Calculated properties

Zr₄NiRu (I422)
functional: r2SCAN
calculated band gap: 0.0 eV

MgVSiO5 (P1)
functional: HSE06
calculated band gap: 2.9 eV

MgMnSe2 (R3m)
functional: r2SCAN+rVV10
calculated band gap: 2.4 eV

La₂PS (P4/mmm)
functional: r2SCAN+rVV10
calculated band gap: 0.0 eV

HgIn₃F₃ (P2₁/m)
functional: r2SCAN+rVV10
calculated band gap: 0.0 eV

Sr₂LaUO₆ (P2₁/c)
functional: HSE06
calculated band gap: 3.9 eV

Li₅AgS₃ (C2/c)
functional: r2SCAN
calculated band gap: 2.8 eV

Tl5AsS4Cl2 (Amm2)
functional: HSE06
calculated band gap: 1.9 eV

AgHgVO₄ (C2)
functional: HSE06
calculated band gap: 2.8 eV

4H-zinc monosulfide (P6₃mc)
functional: GW (G₀W₀@r2SCAN)
calculated band gap: 3.7 eV
lab value: band gap 3.85 eV (4H)

Sr2P2Se6 (P21/c)
functional: HSE06
calculated band gap: 3.2 eV

Au₃PoO₆ (C2/m)
functional: HSE06
calculated band gap: 1.0 eV

RbAgNpBr₆ (P3̄1c)
functional: r2SCAN+rVV10
calculated band gap: 1.2 eV

Li₂PaNpS₄ (P2/m)
functional: HSE06
calculated band gap: 0.0 eV

AcPdRuO₆ (P3̄1c)
functional: HSE06
calculated band gap: 2.5 eV

scheelite-type holmium chromate(V)
functional: HSE06
remark: 4f levels left out
calculated band gap: 2.2 eV

Na₃U₂TaN₆ (C2/m)
functional: HSE06
calculated band gap: 2.3 eV

Ba₂LaCo₂TaO₈ (P2/m)
functional: HSE06
calculated band gap: 1.6 eV

RbKCeCl₆ (P3̄1c)
functional: HSE06
calculated band gap: 3.3 eV

NaSrCeBr₆ (P3̄1c)
functional: r2SCAN+U
calculated band gap: 2.1 eV

Zr₂PtSi₂ (Immm)
functional: HSE06
calculated band gap: 0.0 eV

H2S (I41/acd)
functional: HSE06
calculated band gap: 4.4 eV

NiGa₂S₄ (nickel thiogallate) (P3̄m1)
functional: HSE06
calculated band gap: 2.1 eV
lab value: optical gap 1.5 eV (trigonal layered, single crystal, reflectance with Kramers-Kronig analysis)

RaSr₄Se₅ (C2/m)
functional: r2SCAN+rVV10
calculated band gap: 2.5 eV